First-principles data

r²SCAN+rVV10 run on NiRb2S4Ta in C2/c, monoclinic, neutral Ta-site vacancy (VTa), at the Ta-rich extreme finished: defect formation energy = 5.3 eV
DD-r²SCANH with spin-orbit coupling run on CaClGaO2 in C2/m, monoclinic finished: lowest direct band-to-band transition energy minus band gap in DD-r2SCANH = 0.28 eV
r²SCAN+rVV10 run on Ga3O7P in R3m, rhombohedral finished: ρ = 4.85 g/cm³, decomposition energy ΔEd (compound minus competing phases) = -7 meV atom⁻¹, atomization energy per atom = 5.23 eV atom⁻¹ [expt.: density = 4.807 g/cm³ (single crystal, 293 K, X-ray density, single-crystal XRD)]
r²SCAN run on Al2CaNi in Cmcm, orthorhombic finished: compression modulus = 64 GPa
r²SCAN run on AgLaO4Ti in P4/nmm, tetragonal finished: cell volume per atom = 13 Å³ per atom [expt.: volume = 13.31 Å³/atom (diffraction)]
PBEsol run on Al8NSb7 in F-43m, cubic finished: ρ = 4.34 g/cm³, decomposition energy ΔEd (compound minus competing phases) = 215 meV atom⁻¹, total DOS at the Fermi energy = 0.27 per eV per atom
r²SCAN run on MoNbO4 in Cmmm, orthorhombic finished: cell volume per atom = 12 Å³ per atom
r²SCAN run on Ca2LiSr in P4mm, tetragonal finished: ρ = 1.77 g/cm³, decomposition energy ΔEd (compound minus competing phases) = 28 meV atom⁻¹, atomization energy per atom = 1.87 eV atom⁻¹, total DOS at the Fermi energy = 1.00 per eV per atom